Simulation summary

matlockite PbFCl / HSE06@PBE / calculated band gap Eg: 4.5 eV [observed: band gap 5.2 eV (single crystal, reflection spectroscopy)]
TaO2F (space group P42/mmc), +1.5% biaxial strain in the (001) plane / DFT-PBE / calculated band gap Eg: 2.0 eV [observed: unstrained TaO2F (Pm-3m): optical gap 4.1 eV (powder, diffuse reflectance)]